First-principles data

According to PET-OMat-S (machine-learned potential), ScGaAl$_8$N$_{10}$ (C2/m) has a transverse sound velocity v$_t$ of the polycrystalline aggregate of 6.304 km s⁻¹ and an elastic Debye temperature θ$_D$ of 1002 K.
According to SevenNet-l3i5 (machine-learned potential), Y4MnRe5Ni2Si8 (I-42m) has a V/N of 16.7 Å³ per atom.
At the PET-OMat-S (machine-learned potential) level, WNi$_2$Si$_3$ (Pmc2$_1$) shows an elastic Debye temperature θ$_D$ of 470.2 K.
At the r2SCAN+SOC level, Bi$_{W}$ in monoclinic tungsten diphosphide (sublattice concentration 1/12) shows a DOS near E$_F$ (about ±0.4 eV) of 0.335 states/eV per atom.
According to r²SCAN, ScRh$_2$Si$_2$ (I4/mmm) has an a of 3.972 Å and a lattice parameter c of 9.770 Å.
At the r²SCAN level, a (100) slab of Hg$_3$Zn$_2$Te$_5$ (Imm2) (4.5 Å thin film) shows a computed smallest valence-to-conduction band gap at the same k-point of 1.931 eV.
At the r²SCAN level, a (100) slab of orthorhombic perovskite SrNbO$_3$ (5.7 Å thin film) (remark: doubtful) shows a DOS near E$_F$ (about ±0.2 eV) of 0.394 states/eV per atom.
At the optPBE-vdW level, neutral Vac$_{N}$ (site 4 of 6) in ScAl$_2$N$_3$ (P3m1) (supercell of 48 atoms) (remark: doubtful) shows a total spin magnetic moment of the cell of 0.125 μ_B and a largest single-site spin moment (m$_{max}$) of 0.022 μ_B.
At the optB88-vdW level, neutral Li$_{i}$ in In$_6$GaSb$_7$ (P1) (supercell of 28 atoms) shows a computed energy of the lowest unoccupied state relative to the highest occupied state of 0.000 eV.
According to r²SCAN, a neutral Pd interstitial in Pd2AgSn (P4/mmm) (32-atom cell) has a maximum change in position of a host atom of 0.506 Å.
At the HSE level, Ge$_{Al}$ (site 2 of 3) in FeAl$_6$ (Cmcm) (sublattice concentration 1/24) shows a substitution energy E$_{sub}$ of 0.70 eV.
At the r2SCAN+SOC level, ScZr7 (Immm) (remark: doubtful: it includes the strain energy of another functional's geometry) shows a formation energy of -0.01 eV atom⁻¹.
According to HSE, As$_{O}$ (site 1 of 2) in scandium orthoaluminate perovskite (sublattice concentration 1/24) has an a of 5.204 Å, a lattice parameter b of 7.572 Å, a lattice parameter c of 4.973 Å, an average distance from the dopant site to its 4 nearest neighbors of 2.368 Å and a volume change per atom of 5.914 %.
Experimentally, BaGe2 (I41/amd) has a volume of 27.93 Å³/atom (diffraction). According to HSE, barium digermanide (BaGe$_2$) (P6/mmm) has a V/N of 28.2 Å³ per atom.
According to GGA-PBEsol, a (11$\bar{2}$0) slab of KNaCu$_2$Te$_2$ (P$\bar{3}$m1) (8.8 Å thin film) has an ionization potential (IP) of 4.25 eV.
According to GGA-PBEsol, Sc$_5$Se$_4$S (I4/m) has a lowest zone-center optical phonon frequency (negative if imaginary) of 85.24 cm^-1.
At the N12 level, Ti$_{Sc}$ in Sc$_2$Ir$_6$B (Fm$\bar{3}$m) (sublattice concentration 1/8) shows a substitution energy E$_{sub}$ of 0.02 eV.
At the SCAN+rVV10 level, Ti$_2$Pd$_9$Ge (P4/mmm) shows a DOS near E$_F$ (about ±0.4 eV) of 0.317 states/eV per atom.
According to GGA-PBEsol, a (100) slab of Na$_2$AgAsS$_4$ (I$\bar{4}$) (10.5 Å thin film) has an ionization potential (IP) of 5.55 eV.
According to r²SCAN, neutral Si$_{i}$ in Zr$_2$IrPt$_3$Si$_4$ (P$\bar{4}$m2) (supercell of 40 atoms) has a DOS near E$_F$ (about ±0.4 eV) of 0.261 states/eV per atom.
According to GGA-PBEsol, Li$_{Ir}$ in A15 V$_3$Ir (sublattice concentration 1/8) has a DOS near E$_F$ (about ±0.4 eV) of 0.869 states/eV per atom.
According to rVV10, a two-dimensional crystal of ZrS$_2$Br$_2$ (P$\bar{1}$) (4 ML) (remark: doubtful) has a m$_e$* of 3.35 mₑ.
At the HISS level, a (001)-oriented slab of MoIrAl (~11 Å thick ({10-10} of the parent hexagonal lattice), outermost Al replaced by Ge) shows a computed band-gap energy of 0.00 eV.
According to r²SCAN, neutral Vac$_{Ba}$ in BaRh$_2$B$_2$ (I4/mmm) (supercell of 25 atoms) has a DOS near E$_F$ (about ±0.4 eV) of 0.287 states/eV per atom.